1. FeCoPdNi (space group Pmmm): CHGNet 0.3.0 (machine-learned potential) atomic volume 12.3 Å^3/atom
2. GeSb2Se4, sheet, +2.4% biaxial strain in its plane: rev-vdW-DF2 average distance from each atom to its closest neighbor 2.805 Å, vertical distance between the top and bottom atoms 10.27 Å, distance from germanium to the closest atom in its first coordination shell 2.667 Å, longest Ge–X distance (X = first-shell neighbor) 2.667 Å
3. SnPb2Se4 (space group Ama2, #40): PBE conduction-band effective mass 0.48 m_e
4. SnPt2S2Te3Se, sheet, +2.4% uniaxial strain along a shortest lattice vector: r2SCAN+rVV10 (remark: doubtful) conduction band minimum below the vacuum level 4.21 eV
5. Zr3HfO8 (space group Pmmm, #47): HSE06 calculated band gap Eg 4.97 eV
6. Mo3ReS8 (space group P-6m2), -4.5% uniaxial strain along [1-100]: GFN1-xTB (tight binding) (remark: doubtful: it relaxed to a cell whose proportions differ from the given one's by over 8%) atomic volume 17.3 Å^3/atom
7. GeSb2SeTe3, sheet: PBE E_f -0.14 eV per atom
8. In2AgNaS4 (space group C2/m, #12): PBEsol calculated lowest direct bandgap 0.981 eV
9. B1 InN: PET-MAD-S 1.6 (machine-learned potential) isotropic shear modulus μ (Hill approximation) 105.9 GPa, E_Hill 267.3 GPa, energy difference ΔE with respect to the wurtzite phase 162.6 meV per atom, VRH Poisson's ratio 0.262, polycrystalline longitudinal sound velocity 6.220 km s⁻¹, transverse sound velocity vt of the polycrystalline aggregate 3.531 km s⁻¹
10. M'-YTaO4 (space group P2/c), +2% biaxial strain in the (010) plane, other dimensions held: LDA (remark: doubtful) directionally averaged hole effective mass (harmonic mean) 2.181 m_e
11. FeSr2I6 (space group Fm-3m, #225): PBE atomic volume 36.2 Å^3/atom
12. AgY6Zn (space group P-6m2, #187): PBE+SOC density of states within about 0.2 eV of the Fermi energy 1.231 states/eV per atom
13. Rh3Cr (space group Pm-3m, #221): PBEsol magnetization M 0.29 μ_B/atom
14. Fe2CaO4 (space group Cmcm, #63), +2% [001] uniaxial strain: rigid-ion Morse (force field) strain energy 2.925 meV per atom, uniaxial stress (tension positive) 4.484 GPa
15. Ge3P4 (space group Fd-3m, #227): SevenNet-0 (machine-learned potential) E_f 0.06 eV per atom
16. delafossite-type TaCuN2, -1% [1-100] uniaxial strain: PBE (remark: doubtful) conduction-band effective mass 0.32 m_e
17. Sn2Rb2O5 (space group P4/mmm, #123): PBE atomic volume 16.8 Å^3/atom
18. TaTiO4 (space group I-4m2, #119): MACE-MPA-0 (machine-learned potential) E_f -3.04 eV per atom
19. Ta2O5 (space group Cm, #8), +1.5% [001] uniaxial strain: PBE atomic volume 13.3 Å^3/atom [experimental value: unstrained Ta2O5 (Pmmm): volume = 12.73 Å³/atom (diffraction)]
20. Co3RuSi4 (space group R3, #146), biaxial ε∥ = +2%, (0001) plane: PBE atomic volume 11.8 Å^3/atom
21. Ru2NbTa (space group P4mm, #99), at 2 GPa: PBEsol atomic volume 15.4 Å^3/atom
22. La2YLuO6 (space group P3m1), -1.5% biaxial strain in the (0001) plane: PBEsol calculated band gap Eg 4.13 eV
23. Ge2Bi2Te5 (space group Cm, #8), +2.25% [100] uniaxial strain, lateral dimensions fixed: PET-MAD-S 1.6 (machine-learned potential) strain energy 2.714 meV per atom, uniaxial stress (tension positive) 1.119 GPa
24. TiBrCl (space group P4/nmm): SevenNet-l3i5 (machine-learned potential) (remark: without LO-TO splitting) ω_max(Γ) 228 1/cm